TiVP2S6, freestanding sheet, -0.8% in-plane biaxial strain
functional: LDA
N(E) within ~0.2 eV of E_F: 0.333 states/eV per atom
DOS spin polarization near E_F: -95.00 %
maximum site-projected spin moment: 1.305 Bohr magnetons
strain energy per atom: 1.180 meV atom⁻¹
average in-plane stress σ_2D (+ tensile, − compressive): -0.734 N/m

FeB-type YNi (Pnma, #62), (001)-plane biaxial strain: +0.8%
functional: rSCAN
N(E) within ~0.2 eV of E_F: 0.702 states/eV per atom

L12 Ni3Pt (Pm-3m, #221)
functional: GGA-PBE
N(E) within ~0.2 eV of E_F: 1.612 states/eV per atom
DOS spin polarization near E_F: -73.89 %
Hill-averaged shear modulus G_H: 86.81 GPa
E_Hill: 226.7 GPa
elastic stiffness coefficient c11: 264.4 GPa
elastic stiffness coefficient c12: 159.5 GPa

Ti2PdNiSi4 (Pm), at 4.5 GPa
functional: r²SCAN
N(E) within ~0.2 eV of E_F: 0.373 states/eV per atom

Mn3Ga (Pm-3n, #223)
functional: LDA
remark: not the ground state; doubtful
N(E) within ~0.2 eV of E_F: 1.460 states/eV per atom
maximum site-projected spin moment: 0.000 Bohr magnetons
experiment: Mn3Ga (I4/mmm): ordered moment 2 μB (powder, for Mn, neutron diffraction)

Pb2BiTaO6 (P4/mmm, #123)
functional: LAK
N(E) within ~0.2 eV of E_F: 0.146 states/eV per atom

NbMoSe3Te (P3m1, #156)
functional: r²SCAN
N(E) within ~0.2 eV of E_F: 0.600 states/eV per atom

KBiCrO3 (Imm2)
functional: GGA-PBEsol
N(E) within ~0.2 eV of E_F: 0.262 states/eV per atom
DOS spin polarization near E_F: 37.86 %
maximum site-projected spin moment: 2.082 Bohr magnetons

ZrTiV2N4 (P2/m, #10)
functional: GGA-PBE
remark: doubtful
N(E) within ~0.2 eV of E_F: 0.547 states/eV per atom

CoNiGeSi (Pm)
functional: r²SCAN
N(E) within ~0.2 eV of E_F: 0.328 states/eV per atom

W4N3 (I4/mmm, #139)
functional: r²SCAN
N(E) within ~0.2 eV of E_F: 0.675 states/eV per atom

indium bismuthide (P63/mmc, #194)
functional: r²SCAN
N(E) within ~0.2 eV of E_F: 0.583 states/eV per atom
average Fermi velocity: 8.626 10⁵ m/s

Pt2MnGa (Fm-3m, #225)
functional: GGA-PBEsol
N(E) within ~0.2 eV of E_F: 0.516 states/eV per atom
average Fermi velocity: 6.057 10⁵ m/s
DOS spin polarization near E_F: -18.03 %
maximum site-projected spin moment: 3.651 Bohr magnetons

Ba2CaOsO6 (Fm-3m, #225), (111)-plane biaxial strain: +0.75%
functional: GGA-PBEsol
N(E) within ~0.2 eV of E_F: 0.507 states/eV per atom
DOS spin polarization near E_F: 66.29 %
maximum site-projected spin moment: 1.118 Bohr magnetons
strain energy per atom: 0.858 meV atom⁻¹
average in-plane normal stress (+ tensile, − compressive): 1.481 GPa

Cr3MnSi4 (R3), +0.8% biaxial strain in the (0001) plane
functional: LDA
N(E) within ~0.2 eV of E_F: 1.095 states/eV per atom
DOS spin polarization near E_F: 4.80 %
strain energy per atom: 1.777 meV atom⁻¹
average in-plane normal stress (+ tensile, − compressive): 3.510 GPa

gadolinium bismuthide (Fm-3m, #225), (111)-plane biaxial strain: +0.8%
functional: r²SCAN+D4
remark: doubtful
N(E) within ~0.2 eV of E_F: 0.095 states/eV per atom
DOS spin polarization near E_F: 51.46 %